Measurements on NiAl (Pm-3m) find a volume of 11.96 Å³/atom (diffraction). When NiAl (nickel monoaluminide) [P2_13] is calculated with PBEsol, the volume per atom is 12.0 Å3/atom.

When Ag4AlCa [F-43m] is calculated with r2SCAN, the volume per atom is 19.8 Å3/atom.

We ran HISS on CrV3 [Immm] (remark: doubtful: it relaxed to a cell whose proportions differ from the given one's by over 8%) and found that its volume per atom is 12.4 Å3/atom.

When MgCa3Te4 [P-43m] is calculated with PET-OMat-S (machine-learned potential), the volume per atom is 42.1 Å3/atom.

When Be2CdS2Se [Imm2] is calculated with PBEsol, the volume per atom is 17.9 Å3/atom.

We ran MS-PBEl on TiSiC2 [P6_3mc] and found that its volume per atom is 11.8 Å3/atom.

We ran r2SCAN on In3Cu3NbTa [P4mm] and found that its volume per atom is 17.1 Å3/atom.

We ran BEEF-vdW on Sc2Y2Ge2N [I4/mmm] and found that its volume per atom is 20.1 Å3/atom.

When antiperovskite La3CSn is calculated with r2SCAN, the volume per atom is 28.5 Å3/atom.

We ran r2SCAN-L on CoAsTe [Pmn2_1] and found that its volume per atom is 18.7 Å3/atom.

When Mo2Sn3Ge [Fmm2] is calculated with BEEF-vdW, the volume per atom is 20.3 Å3/atom.

We ran PET-MAD-S 1.6 (machine-learned potential) on PdTi3 [I4/mmm] and found that its volume per atom is 16.2 Å3/atom.

We ran Stillinger-Weber (force field) on Hg2Zn3Se4Te [R3m] (-1% biaxial strain in the (0001) plane) and found that its volume per atom is 25.6 Å3/atom.

We ran r2SCAN on CuPd3 [P6_3/mmc] and found that its volume per atom is 14.2 Å3/atom.

We ran PBEsol on GaTi2C [R-3m] and found that its volume per atom is 13.3 Å3/atom.

When MoGeC2 [P3m1] is calculated with MS1, the volume per atom is 12.3 Å3/atom.

When B2Al2NP3 [C2] is calculated with PET-OMAD-S (machine-learned potential), the volume per atom is 13.2 Å3/atom.

When Ga2ZnCuLa [I-4m2] is calculated with vdW-DF-cx, the volume per atom is 18.7 Å3/atom.

We ran PET-OMat-S (machine-learned potential) on half-Heusler MgLiAs and found that its volume per atom is 19.9 Å3/atom.

We ran EAM (force field) on Al8AuPt3 [Pm-3m] and found that its volume per atom is 17.5 Å3/atom.

We ran HSE06 on SrMnF6 [R-3m] and found that its volume per atom is 12.7 Å3/atom.

Experimentally, unstrained NiGe (Pnma) has a volume of 13.40 Å³/atom (diffraction). We ran r2SCAN on orthorhombic nickel monogermanide (+2% uniaxial strain parallel to [001]) and found that its volume per atom is 13.4 Å3/atom.

When MoVTi2N2 [Imm2] is calculated with PBEsol, the volume per atom is 11.7 Å3/atom.

We ran HISS on GaHf2N [R-3m] and found that its volume per atom is 15.3 Å3/atom.